Simulation summary

compound; space group; case; functional; remark; result; experiment
AlSc6InN8; C2/m; -; DFT (LDA); -; computed lowest direct band-gap energy E_dir 0.514 eV; -
C7H5F2NO; P21; at 2 GPa; DD-r²SCANH; -; computed lowest direct band-gap energy E_dir 6.427 eV; -
triclinic ZnTl3AsSe4; P1; under biaxial strain of -1% in the (001) plane; HSEsol; -; computed lowest direct band-gap energy E_dir 0.649 eV; -
orthorhombic W3MoS8; Imm2; under biaxial strain of -3% in the (010) plane; rev-vdW-DF2; -; computed lowest direct band-gap energy E_dir 1.340 eV; Mo0.25W0.75S2 (alloy, P63/mmc): optical gap = 1.9 eV (1 layer, reflectance contrast at room temperature)
orthorhombic GaSCl; Amm2; under biaxial strain of +1.5% in the (001) plane; r²SCAN+D4; -; computed lowest direct band-gap energy E_dir 3.288 eV; -
monoclinic K2Hf2O5; C2/m; -; DFT-HSE06; -; "computed lowest direct band-gap energy E_dir 5.171 eV; median optical transition energy 10.78 eV"; -
trigonal Al6Te2Se3S; P3m1; (0001) in-plane biaxial strain of +2%, no out-of-plane cell relaxation; HSE06+D3; -; "computed lowest direct band-gap energy E_dir 2.164 eV; strain energy Es 6.966 meV atom⁻¹; average in-plane stress (σxx + σyy)/2 (tensile > 0) 2.066 GPa"; -
tetragonal RuIn3; P42/mnm; -; CAM-B3LYP; -; computed lowest direct band-gap energy E_dir 3.371 eV; -
NaHS; P4/nmm; -; rev-vdW-DF2; -; computed lowest direct band-gap energy E_dir 3.058 eV; -
tetragonal BaCaPb; P4/nmm; -; DFT-r2SCAN; -; computed lowest direct band-gap energy E_dir 0.457 eV; -
monoclinic BiSb3S3Te3; Pm; -; rev-vdW-DF2; doubtful: the gap is so narrow that the bands may be crossed or inverted; computed lowest direct band-gap energy E_dir 0.234 eV; -
tetragonal Sr2ScTaO6; P4/mmm; under uniaxial strain of +1% in the [001] direction; DFT-r2SCAN; -; computed lowest direct band-gap energy E_dir 1.893 eV; -
trigonal Cs3Na3P2; P3m1; -; DFT-r2SCAN; -; computed lowest direct band-gap energy E_dir 0.235 eV; -
Sr2AgO2I; R-3m; -; DFT-HSE06; -; "computed lowest direct band-gap energy E_dir 3.842 eV; mh* (harmonic average over directions) 0.652 m₀; median optical transition energy 7.894 eV"; -
monoclinic C10H8N6; P21; -; DFT (LDA); -; computed lowest direct band-gap energy E_dir 3.738 eV; -
LN-type zinc metatitanate; -; under uniaxial strain of +2.4% in the [0001] direction; DFT-PBEsol; -; computed lowest direct band-gap energy E_dir 2.918 eV; unstrained ZnTiO3 (R-3): band gap = 3.06 eV
C7H6ClN3O4S2; P1; +1% biaxial strain in the (001) plane; r²SCAN+D3(BJ); -; computed lowest direct band-gap energy E_dir 3.747 eV; -
monoclinic C14H24Si2; C2/m; -; DSH; -; computed lowest direct band-gap energy E_dir 7.729 eV; -
monoclinic C14H18Cu2Cl4N2; C2/m; keeping the C14H18Au2Cl4N2 lattice; HISS; -; computed lowest direct band-gap energy E_dir 1.971 eV; -
ZnAlGaSe2Te2; C2; -; DFT-HSE06; -; "computed lowest direct band-gap energy E_dir 2.215 eV; mh* (harmonic average over directions) 0.278 m₀"; -
cubic krypton; Fm-3m; under 1 GPa; MS0; -; computed lowest direct band-gap energy E_dir 8.333 eV; Kr (solid, Fm-3m) at ambient pressure: band gap = 11.6 eV (single crystal)
trigonal RbNaPb2P2; P3m1; -; sX-LDA; -; computed lowest direct band-gap energy E_dir 0.750 eV; -
WOBr4; I4; -2.25% biaxial strain in the (001) plane; DFT-HSE06; -; computed lowest direct band-gap energy E_dir 1.728 eV; -
orthorhombic K2TlPO4; Imm2; (001) in-plane biaxial strain of +1.5%, no out-of-plane cell relaxation; DFT-HSE06; -; "computed lowest direct band-gap energy E_dir 5.039 eV; mh* (harmonic average over directions) 1.248 m₀; strain energy Es 1.401 meV atom⁻¹; average in-plane stress (σxx + σyy)/2 (tensile > 0) 1.125 GPa"; -